| Crystal | Space group | Case | Method | Remark | Result | experiment |
|---|---|---|---|---|---|---|
| Hf2Mn3Ir | R-3m | (11-20) biaxial strain, ε = -1% | r2SCAN | not the ground state | lattice constant a 5.111 Å; lattice constant c 12.51 Å; density 12.48 g/cm³; mean distance to the nearest neighbour 2.696 Å; shortest distance from Mn to its first shell of neighbours 2.550 Å; longest distance from Mn to its first shell of neighbours 3.019 Å | - |
| GaAl5N5P | P3m1 | - | PBEsol | - | lattice constant a 3.210 Å; lattice constant c 15.86 Å; density 3.587 g/cm³; mean distance to the nearest neighbour 1.941 Å; shortest distance from P to its first shell of neighbours 2.207 Å; longest distance from P to its first shell of neighbours 2.375 Å | - |
| Si2CGe | Fmm2 | - | r2SCAN | - | lattice constant a 3.495 Å; lattice constant b 8.845 Å; lattice constant c 8.465 Å; density 3.574 g/cm³; mean distance to the nearest neighbour 1.958 Å; mean distance from Ge to its 2 nearest neighbours 2.057 Å | - |
| L12 PtPd3 | Pm-3m | - | r2SCAN | - | lattice constant a 3.912 Å; density 14.26 g/cm³; mean distance to the nearest neighbour 2.766 Å; shortest distance from Pd to its first shell of neighbours 2.766 Å; longest distance from Pd to its first shell of neighbours 2.766 Å | - |
| Na3In3SeS5 | P31m | at a pressure of 1 GPa | HSE06 | - | lattice constant a 6.590 Å; lattice constant c 6.783 Å; density 4.249 g/cm³; mean distance to the nearest neighbour 2.685 Å; shortest distance from Na to its first shell of neighbours 2.851 Å; longest distance from Na to its first shell of neighbours 2.938 Å | - |
| HfSi5C6 | R3 | - | r2SCAN | - | lattice constant a 5.530 Å; lattice constant c 15.13 Å; density 4.862 g/cm³; mean distance to the nearest neighbour 1.901 Å; shortest distance from Si to its first shell of neighbours 1.846 Å; longest distance from Si to its first shell of neighbours 1.990 Å | - |
| WPd2Ag | P4/mmm | (001) biaxial strain, ε = +0.75% | r2SCAN | - | lattice constant a 2.818 Å; lattice constant c 7.883 Å; density 13.38 g/cm³; mean distance to the nearest neighbour 2.751 Å; shortest distance from Ag to its first shell of neighbours 2.818 Å; longest distance from Ag to its first shell of neighbours 2.879 Å | - |
| In3AlAs2Sb2 | P3m1 | - | r2SCAN | - | lattice constant a 4.389 Å; lattice constant c 14.52 Å; density 5.245 g/cm³; mean distance to the nearest neighbour 2.648 Å | - |
| Al8P5Sb3 | Pm | - | HSE06 | - | lattice constant a 6.624 Å; lattice constant b 4.036 Å; lattice constant c 14.04 Å; density 3.256 g/cm³; mean distance to the nearest neighbour 2.425 Å; β of the conventional cell 90.00 ° | - |
| Sb2Se2Te | R3m | +1% axial strain in the [0001] direction | rev-vdW-DF2 | - | lattice constant a 4.142 Å; lattice constant c 29.39 Å; density 6.035 g/cm³; mean distance to the nearest neighbour 2.932 Å; shortest distance from Sb to its first shell of neighbours 2.843 Å; longest distance from Sb to its first shell of neighbours 3.042 Å | unstrained Sb2Se2Te (R3m): a = 4.112, c = 29.495 Å (diffraction) |
| KCl2 | C2/m | - | PBEsol | - | lattice constant a 19.60 Å; lattice constant b 4.332 Å; lattice constant c 4.426 Å; density 1.948 g/cm³; mean distance to the nearest neighbour 2.656 Å; mean distance from Cl to its nearest neighbour 2.432 Å | - |
| AuAg2 | C2/m | (001) biaxial strain, ε = -1.5% | r2SCAN | - | lattice constant a 10.68 Å; lattice constant b 2.833 Å; lattice constant c 7.073 Å; density 13.30 g/cm³; mean distance to the nearest neighbour 2.833 Å; shortest distance from Ag to its first shell of neighbours 2.833 Å | - |
| CaMgSn2O6 | Imm2 | - | r2SCAN | - | lattice constant a 5.653 Å; lattice constant b 7.817 Å; lattice constant c 5.399 Å; density 5.537 g/cm³; mean distance to the nearest neighbour 2.071 Å | - |
| KInO2 | R-3m | - | r2SCAN | - | lattice constant a 3.310 Å; lattice constant c 18.31 Å; density 5.331 g/cm³; mean distance to the nearest neighbour 2.344 Å | - |
| Ga2Al4P3As3 | P3m1 | - | r2SCAN | - | lattice constant a 3.929 Å; lattice constant c 19.41 Å; density 3.616 g/cm³; mean distance to the nearest neighbour 2.399 Å | - |
| LiZrPtGa | F-43m | - | r2SCAN | - | lattice constant a 6.310 Å; density 9.598 g/cm³; mean distance to the nearest neighbour 2.732 Å; mean distance from Pt to its 8 nearest neighbours 2.732 Å | - |